{"compound": "Pb2CdSnTe4", "space_group": "P4mm, #99", "method": "DFT (PBEsol)", "formation energy per atom [eV atom⁻¹]": -0.3}
{"compound": "PdAg3", "space_group": "P6_3/mmc, #194", "method": "DFT-LDA", "mean density of states in a window of roughly ±0.2 eV centred on E_F [states/eV per atom]": 0.272, "ΔE (vs. Pm-3m phase) [meV atom⁻¹]": 7.06}
{"compound": "VMoF6", "space_group": "R-3, #148", "system": "+2.25% axial strain along [11-20] at fixed cross-section", "method": "DFT (r2SCAN)", "total magnetic moment per atom [μB/atom]": 0.6}
{"compound": "BeAg2SnTe3Se", "space_group": "P1, #1", "method": "hybrid DFT (HSE06)", "computed VBM–CBM gap [eV]": 1.2}
{"compound": "SrAl2Te4", "space_group": "I422, #97", "method": "WC", "computed direct band gap [eV]": 1.573}
{"compound": "Fr2TlInI6", "space_group": "Fm-3m", "system": "on the lattice of Fr2TlInBr6", "method": "HLE16", "mean electronic dielectric constant ε_∞": 5.217, "direction-averaged n(0)": 2.284, "Δn (n_e − n_o)": 0.000}
{"compound": "PdPtNi2GeSi", "space_group": "P4mm, #99", "method": "DFT (r2SCAN)", "V/N [A^3/atom]": 13}
{"compound": "Au2Al2SeS3", "space_group": "P1, #1", "method": "PBEsol+D3", "remark": "doubtful: it includes the strain energy of another functional's geometry", "energy relative to the composition-weighted average of AuAlS2 and AuAlSe2 in their C2/c forms [meV atom⁻¹]": 6.847}
{"compound": "MgCd2S3", "space_group": "P-3m1", "method": "DFT (r2SCAN)", "elastic constant C33 [GPa]": 139.5, "elastic constant C44 [GPa]": 41.32, "Poisson's ratio ν_H in the Hill approximation": 0.278, "polycrystalline longitudinal elastic wave velocity v_l [km s⁻¹]": 5.310, "transverse sound velocity v_t of the polycrystalline aggregate [km s⁻¹]": 2.943, "Debye temperature (elastic) [K]": 362.8}
{"compound": "Y6Hg2AlIn3", "space_group": "I4mm, #107", "method": "DFT (r2SCAN)", "formation energy per atom [eV atom⁻¹]": -0.6}
{"compound": "SrLi2SiTe4", "space_group": "I-42m, #121", "system": "under biaxial strain of +0.8% in the (001) plane", "method": "DFT (PBEsol)", "computed direct band gap [eV]": 0.462}
{"compound": "PtPd2Au", "space_group": "P4/mmm, #123", "method": "HSEsol", "remark": "without LO-TO splitting", "maximum zone-center phonon frequency (no LO-TO splitting) [cm⁻¹]": 213}
{"compound": "magnesium selenate", "space_group": "I-4, #82", "method": "revTPSS", "V/N [A^3/atom]": 19}
{"compound": "NiYSe", "space_group": "Amm2, #38", "method": "DFT (PBEsol)", "mean density of states in a window of roughly ±0.4 eV centred on E_F [states/eV per atom]": 0.503, "polycrystalline shear modulus in the Voigt-Reuss-Hill approximation [GPa]": 62.67, "VRH Young's modulus [GPa]": 159.3, "maximum zone-centre vibrational frequency of the computational cell [cm⁻¹]": 283.4, "Poisson's ratio ν_H in the Hill approximation": 0.271, "polycrystalline longitudinal elastic wave velocity v_l [km s⁻¹]": 5.278}
{"compound": "VRh", "space_group": "P2/m, #10", "system": "under biaxial strain of -1% in the (001) plane", "method": "DFT (r2SCAN)", "V/N [A^3/atom]": 13, "experimental value": "unstrained VRh (P4/mmm): volume 13.58 Å³/atom (diffraction)"}
{"compound": "MgZnTe2", "space_group": "P-4m2", "system": "-2.4% uniaxial strain along [001]", "method": "DFT-LDA", "computed direct band gap [eV]": 1.655}
{"compound": "Al3PAs2", "space_group": "P3m1", "system": "-1% uniaxial strain along [1-100]", "method": "DFT (r2SCAN)", "unit-cell edge length a [Å]": 3.939, "unit-cell edge length c [Å]": 9.729, "volumetric mass density [g/cm^3]": 3.304, "average nearest-neighbor distance ⟨d_NN⟩ [Å]": 2.405, "minimum first-shell distance around As [Å]": 2.430, "maximum distance from As to its first-shell neighbors [Å]": 2.456}
{"compound": "MnGa4", "space_group": "Im-3m, #229", "system": "under biaxial strain of +2% in the (111) plane", "method": "hybrid DFT (HSE06)", "V/N [A^3/atom]": 19}
{"compound": "HfZr2As4", "space_group": "I-42d, #122", "method": "mBEEF", "formation energy per atom [eV atom⁻¹]": -1.0}
{"compound": "zinc aluminum telluride", "space_group": "Fd-3m, #227", "method": "hybrid DFT (HSE06)", "remark": "doubtful: it includes the strain energy of another functional's geometry", "ΔE (vs. P-42m phase) [meV atom⁻¹]": 68.26}
{"compound": "VZn2Al", "space_group": "P4/mmm, #123", "method": "OFR2", "mean density of states in a window of roughly ±0.2 eV centred on E_F [states/eV per atom]": 0.311, "⟨v_F⟩ [10⁵ m/s]": 4.696}
{"compound": "SbNS2F6", "space_group": "C2/m", "system": "at 1 GPa", "method": "HSE06+D3(BJ)", "remark": "without LO-TO splitting", "maximum zone-center phonon frequency (no LO-TO splitting) [cm⁻¹]": 1581}
{"compound": "Si2Br", "space_group": "R-3m, #166", "method": "rev-vdW-DF2", "remark": "without LO-TO splitting", "maximum zone-center phonon frequency (no LO-TO splitting) [cm⁻¹]": 508}
{"compound": "Cu6ZnAl", "space_group": "P-6m2, #187", "method": "DFT-LDA", "remark": "doubtful: it includes the strain energy of another functional's geometry", "formation energy per atom [eV atom⁻¹]": -0.1}
{"compound": "Cs2PbCl2At2", "space_group": "I4/mmm, #139", "system": "at 1.5 gigapascals", "method": "HSE12s", "frequency of the lowest Γ-point optical mode (negative values denote imaginary frequencies) [cm⁻¹]": 21.46}
{"compound": "NbGaF6", "space_group": "P312", "system": "+1.6% biaxial strain in the (0001) plane, other dimensions held", "method": "DFT (r2SCAN)", "remark": "doubtful: it relaxed to a cell whose proportions differ from the given one's by over 8%", "strain energy [meV atom⁻¹]": 0.514, "average of the two in-plane principal stresses (tension taken as positive) [GPa]": 0.273}
{"compound": "ZnHfO3", "space_group": "R3c, #161", "method": "r²SCAN+rVV10", "formation energy per atom [eV atom⁻¹]": -2.9}
{"compound": "YSeO", "space_group": "Cmce, #64", "method": "ωB97X", "computed VBM–CBM gap [eV]": 5.7}
{"compound": "InAl2P2Sb", "space_group": "Imm2, #44", "method": "PET-OMAD-S (machine-learned potential)", "remark": "without LO-TO splitting", "maximum zone-center phonon frequency (no LO-TO splitting) [cm⁻¹]": 423}
{"compound": "GaAl2PSb2", "space_group": "P3m1, #156", "system": "under biaxial strain of +2.4% in the (0001) plane", "method": "DFT (r2SCAN)", "V/N [A^3/atom]": 27}
{"compound": "In6P5Sb", "space_group": "C222", "method": "DFT (r2SCAN)", "frequency of the lowest Γ-point optical mode (negative values denote imaginary frequencies) [cm⁻¹]": 53.75, "average lattice thermal conductivity at 300 K [W/m·K]": 19.95, "κ_l,avg (300 K, no isotope scattering) [W/m·K]": 20.07}
{"compound": "MgGeSb2", "space_group": "I-42d, #122", "method": "r²SCAN0", "computed direct band gap [eV]": 1.680}